Compound	Space group	measured	Method	Average volume per atom [Å^3/atom]
perovskite neodymium scandate	-	volume 12.91 Å³/atom (diffraction)	RPBE	13.6
Na₂SO₃ (sodium sulfite)	P3̄	volume 13.10 Å³/atom (diffraction)	revPBE	14.7
Na3AlF6	P21/c	volume 11.79 Å³/atom (295 K, diffraction)	BLYP	12.5
Cs₂CuCl₄ (cesium tetrachlorocuprate)	Pnma	volume 32.85 Å³/atom (diffraction)	PBE0	34.6
Magnéli phase W₁₀O₂₉	-	volume 13.67 Å³/atom (diffraction)	vdW-DF3-opt2	13.9
forsterite (magnesium orthosilicate)	Pnma	volume 10.33 Å³/atom (298 K, diffraction)	DFT-HSE06	10.4
alpha-lithium nitride	-	volume 11.36 Å³/atom (diffraction)	r²SCAN+rVV10	10.8
orthorhombic PtSi	Pnma	volume 14.79 Å³/atom (diffraction)	PBE+D3	14.9
Na3MoO4Cl	P4/nmm	volume 16.66 Å³/atom (296 K, diffraction)	PBE+D3	16.5
AuHf₂	I4/mmm	volume 20.19 Å³/atom (diffraction)	vdW-DF2	21.9
bcc barium	-	volume 63.44 Å³/atom (300 K, diffraction)	vdW-DF-cx	57.8
CrB-type yttrium monosilicide	-	-	PBE0	21.5
tetragonal CsAuI3 perovskite	I4/mmm	volume 41.49 Å³/atom (297 K, diffraction)	DFT (LDA)	37.1
tetragonal cerium dicarbide	-	volume 16.21 Å³/atom (diffraction)	revPBE+D3	14.4
1T-iron(II) iodide	-	-	DFT-PBE	35.4
Heusler Ni2NbGa	Fm-3m	-	DFT-PBEsol	12.9
bcc potassium	-	volume 72.23 Å³/atom (78 K, diffraction)	BEEF-vdW	75.0
ZnYCsSe₃	Cmcm	volume 29.82 Å³/atom (153 K, diffraction)	vdW-DF3-opt2	29.4
ilmenite sodium bismuthate	-	volume 14.31 Å³/atom (diffraction)	AM05	14.8
trigonal Te	P3121	volume 33.94 Å³/atom (diffraction)	optB88-vdW	34.6
kesterite CZTS	-	volume 20.02 Å³/atom (293 K, diffraction)	DFT-PBEsol	19.4
orthorhombic strontium plumbate	Pnma	volume 14.54 Å³/atom (diffraction)	BLYP	16.0
Yb2CdS4	Fd-3m	volume 24.24 Å³/atom (diffraction)	DFT-r2SCAN	24.6
L12 Pd₃Fe	-	-	OFR2	14.1
Os₂KO₆	Fd3̄m	volume 14.25 Å³/atom (diffraction)	BLYP	15.1
InNbO₄ (indium niobate)	P2/c	volume 11.96 Å³/atom (diffraction)	DFT-r2SCAN	12.1
olivine-type Cd2GeO4	Pnma	volume 13.54 Å³/atom (diffraction)	SCAN	13.7
MgZn2-type Mn₂Hf	-	volume 14.79 Å³/atom (diffraction)	revPBE	14.6
Ba₅B₃O₉F	Pnma	volume 16.12 Å³/atom (293 K, diffraction)	LAK	16.6
monazite-(Nd) (neodymium phosphate)	-	volume 12.14 Å³/atom (diffraction)	revTPSS	12.3
CaTe₂O₅	P2₁/c	volume 16.87 Å³/atom (293 K, diffraction)	revPBE	19.7
CaTi2O4-type magnesium chromite	-	MgCr2O4 (Fd-3m): volume 10.33 Å³/atom (diffraction)	PBE0	9.3